Computed values

With HSE06, we obtain for Ba2SbNbTe6 [P-3m1] (at 1 GPa) a theoretical band gap of 0.00 eV.
Calculations on Ta5N6 [P6_3/mcm] (+1% biaxial strain in the (0001) plane) with GGA-PBEsol (remark: doubtful) yield a density of states within about 0.4 eV of the Fermi level of 0.280 states/eV per atom.
With GGA-PBE, we obtain for Ga3AlP2As2 [Pm] a shortest distance from P to its first shell of neighbours of 2.381 Å and a longest distance from P to its first shell of neighbours of 2.408 Å.
With PBE0@PBE, we obtain for Mo4S4SeTe3 [Pm] a theoretical band gap of 1.87 eV.
Calculations on NaLaZr2O6 [Fm-3m] with PBE0@PBE yield a theoretical band gap of 5.42 eV.
Calculations on GaAl2PN4 [Pmm2] (on the lattice of GaAl2BN4) with vdW-DF-C09 yield a density of states within about 0.2 eV of the Fermi level of 0.212 states/eV per atom.
With LDA, we obtain for tetragonal tin difluoride (+3% uniaxial strain along [001]) a hole mass (harmonic mean over directions) of 1.857 m_e.
With GGA-PBEsol, we obtain for PtGeSSe [P4mm] a formation energy of -0.10 eV per atom.
In the lab, unstrained GaN (F-43m) shows a highest zone-centre phonon of 552 cm⁻¹. With r²SCAN+D4, we obtain for zinc-blende gallium mononitride (+1.5% biaxial strain in the (001) plane) (remark: without LO-TO splitting) a highest zone-center phonon of 546 cm⁻¹.
With PET-OMat-S (machine-learned potential), we obtain for nickel(II) aluminate spinel (+1.5% uniaxial strain along [110], other dimensions held) an energy relative to the unstrained cell of 2.015 meV/atom and a uniaxial stress, positive in tension of 4.550 GPa.
Experimentally, MoGe2 (phase not stated) has a band gap of 0 eV (metallic, no gap). Calculations on β-molybdenum digermanide [I4/mmm] with PBE+SOC yield a theoretical band gap of 0.00 eV.
As measured, ZrV2 (Fd-3m) has a volume of 17.09 Å³/atom (diffraction). Calculations on C15 ZrV2 with PET-OMAD-S (machine-learned potential) yield a volume of 15.9 Å³ per atom.